First-principles data

InScO3 (indium scandium oxide) (Imma) (same cell size and shape as YScO3) was studied in DD-RSH-CAM, where its calculated VBM–CBM gap equals 3.7 eV. La2CdSi (Pmmm) was studied in HSE06, where its calculated VBM–CBM gap equals 0.0 eV. Within evGW@r2SCAN, CaPbMo2O8 (calcium lead molybdenum oxide) (I-4) is found to have a calculated VBM–CBM gap of 5.4 eV. Within LDA, SrGa2Te4 (strontium gallium telluride) (Cccm) (remark: doubtful: the gap is so narrow that the bands may be crossed or inverted) is found to have a calculated VBM–CBM gap of 0.1 eV. Experiment gives SrGa2Te4 (I4/mcm) a band gap of 0.93 eV (powder, 295 K, diffuse reflectance). Within PBEsol, intermetallic MgCuAl (Imma) is found to have a calculated VBM–CBM gap of 0.0 eV. FeCuN (iron copper nitride) (P4/nmm) was studied in PBEsol, where its calculated VBM–CBM gap equals 0.0 eV. CuCN (P6mm) (on the lattice of AuCN) was studied in HSE06+D3(BJ), where its calculated VBM–CBM gap equals 2.6 eV. Tl2Ag2SeTe (P-6m2) was studied in SCAN, where its calculated VBM–CBM gap equals 0.0 eV.